Task: estimate the r²SCAN result for LiIn7 (Fm-3m).
Answer: E_f -0.1 eV/atom

Task: estimate the DFT-LDA result for BaTeCl (C2/m).
Answer: E_f -2.1 eV/atom

Task: estimate the r²SCAN result for HfFe2Sn3 (Cmmm).
Answer: E_f 0.2 eV/atom

Q: What does mBEEF give for Y2NiZn (P21/m) (remark: doubtful: it includes the strain energy of another functional's geometry)?
A: The E_f is -0.4 eV/atom.

Task: estimate the optB88-vdW result for Ta3PdNi2 (P4/mmm) (remark: doubtful: it includes the strain energy of another functional's geometry).
Answer: E_f -0.2 eV/atom

Task: estimate the GGA-PBEsol result for TaNbPt (Fmmm).
Answer: E_f -0.4 eV/atom

Q: What does GGA-PBEsol give for Mg2PdAu3Zn10 (Cm)?
A: The E_f is -0.2 eV/atom.

Task: estimate the PBEsol+D3(BJ) result for SbGaS2Se (Cmc21).
Answer: E_f -0.5 eV/atom

Task: estimate the r²SCAN+D3(BJ)-ATM result for Pd5Cu3 (C2/m).
Answer: E_f 0.0 eV/atom

Task: estimate the vdW-DF2 result for Cs2InF5 (P4/mmm).
Answer: E_f -2.9 eV/atom

Task: estimate the SOGGA result for Sn6GeSi5 (P3m1).
Answer: E_f 0.1 eV/atom

Q: What does rev-vdW-DF2 give for HfPt3Se5Te3 (P3m1)?
A: The E_f is -0.5 eV/atom.

Q: What does r²SCAN give for CrRhAu (P4/nmm) (remark: not the ground state; doubtful)?
A: The E_f is 0.2 eV/atom.

Q: What does HSE give for Ba2H3Br (P-3m1)?
A: The E_f is -1.1 eV/atom.

Q: What does BEEF-vdW give for YTaO4 (Cmc21) (remark: doubtful: it includes the strain energy of another functional's geometry)?
A: The E_f is -3.2 eV/atom.
When YTaO4 (M' monoclinic, P2/c) is measured, the formation enthalpy is -2067 kJ/mol (powder, 298 K, oxide melt solution calorimetry with literature oxide enthalpies).

Q: What does r²SCAN give for AgRbLi2Te2 (P4mm)?
A: The E_f is -0.9 eV/atom.

Task: estimate the r²SCAN result for PtCuO2 (R-3m) (remark: doubtful).
Answer: E_f -0.6 eV/atom

Task: estimate the PET-OMat-S (machine-learned potential) result for VMoB2 (Cm).
Answer: E_f -0.7 eV/atom

Task: estimate the HSE result for Au6InSn2 (C2/m) (remark: doubtful: it includes the strain energy of another functional's geometry).
Answer: E_f -0.1 eV/atom

Q: What does PET-OMat-S (machine-learned potential) give for Sc2MnFeIr2Al2 (P-4m2)?
A: The E_f is -0.6 eV/atom.

Task: estimate the TM result for Cd5SSeTe3 (R3m) (R3m configuration, 7% heteroatomic pairs) (remark: doubtful: it includes the strain energy of another functional's geometry).
Answer: E_f -0.4 eV/atom

Task: estimate the RPA@r²SCAN result for NiGe (P63/mmc).
Answer: E_f -0.2 eV/atom

Q: What does HSE give for Ti5Mo4 (P-3m1)?
A: The E_f is 0.0 eV/atom.

Q: What does DFT-LDA give for TaNi3 (P63/mmc) (remark: doubtful: it includes the strain energy of another functional's geometry)?
A: The E_f is -0.4 eV/atom.

Task: estimate the r²SCAN+rVV10 result for PbGe2Br6 (C2/m).
Answer: E_f -0.9 eV/atom

Task: estimate the MS0 result for Mg3SnGe5P6 (Cm) (remark: doubtful: it includes the strain energy of another functional's geometry).
Answer: E_f -0.1 eV/atom

Task: estimate the PET-OMat-S (machine-learned potential) result for PtCuAl3 (Imm2).
Answer: E_f -0.5 eV/atom

Q: What does r²SCAN give for UO2F2 (R-3m) (remark: doubtful: it includes the strain energy of another functional's geometry)?
A: The E_f is -3.5 eV/atom.
In experiments on UO2F2 (R-3m), the formation enthalpy is -1648.1 kJ/mol, or -3.4163 eV/atom (298 K).

Task: estimate the PET-OMat-S (machine-learned potential) result for Co4SSe3 (Pmn21).
Answer: E_f -0.2 eV/atom

Q: What does rev-vdW-DF2 give for Nb2VS2Se4 (P3m1)?
A: The E_f is -0.9 eV/atom.

Q: What does r²SCAN+D3(BJ) give for CCl3F3Ge (C2/m)?
A: The E_f is -1.4 eV/atom.

Q: What does DFT-LDA give for URuB4 (Cmmm) (remark: doubtful: it includes the strain energy of another functional's geometry)?
A: The E_f is -0.5 eV/atom.